| Formula | Space group | Functional | Remark | Formation energy [eV/atom] | experiment |
|---|---|---|---|---|---|
| HfPdNiZn | F-43m | WC | doubtful: it includes the strain energy of another functional's geometry | -0.5 | - |
| rutile-type WO2 | - | RPA@r2SCAN | - | -1.9 | WO2 (P21/c): formation enthalpy = -589.6 kJ/mol (298 K, Kubaschewski thermochemical tables) |